NiRh<sub>5</sub> [P-6m2] was studied in DFT-PBEsol, where its elastic constant C<sub>13</sub> equals 190.6 GPa, its elastic constant C<sub>33</sub> equals 439.6 GPa, its elastic constant C<sub>44</sub> equals 81.37 GPa, its largest local spin magnetic moment μ<sub>spin</sub> equals 0.525 Bohr magnetons, its Drude ħω_p (rms average over x, y and z) equals 6.494 eV and its free-carrier plasma energy in the ab plane equals 6.794 eV.
TiSTe [C2/m] was studied in rVV10, where its mean atomic volume equals 24.8 Å³/atom.
AgTlSe<sub>2</sub> [I-42d] (on the lattice of AgInSe2) was studied in HISS, where its theoretical bandgap equals 0.31 eV. Experimentally, unstrained AgTlSe2 (phase not stated) has a band gap of 0.72 eV.
CaPbCl<sub>4</sub> [P4/mmm] was studied in DFT-r2SCAN, where its mean atomic volume equals 26.9 Å³/atom.
RbIrSe<sub>2</sub> [R-3m] was studied in PET-OMAD-S (machine-learned potential), where its Voigt–Reuss–Hill shear modulus equals 32.75 GPa, its isotropic Young's modulus in the Voigt–Reuss–Hill (VRH) scheme equals 84.34 GPa, its elastic constant C<sub>11</sub> equals 134.9 GPa, its elastic constant C<sub>12</sub> equals 42.29 GPa, its elastic constant C<sub>13</sub> equals 43.83 GPa and its elastic constant C<sub>33</sub> equals 82.01 GPa.
BaSr4N2Te2 [C2/m] was studied in PBEsol+D3 (remark: doubtful: it relaxed to a cell whose proportions differ from the given one's by over 8%), where its mean atomic volume equals 28.8 Å³/atom.
AlB2-type ScB2 [P6/mmm] (+3% uniaxial strain along [0001]) was studied in rVV10, where its mean atomic volume equals 10.3 Å³/atom. In experiments on unstrained ScB2 (P6/mmm), the volume is 10.08 Å³/atom (diffraction).
Lu<sub>3</sub>O<sub>4</sub>Br [P4/mmm] was studied in DFT-PBEsol (remark: doubtful), where its directional harmonic mean hole mass ⟨1/m<sub>h</sub>*⟩⁻¹ equals 1.203 m_0.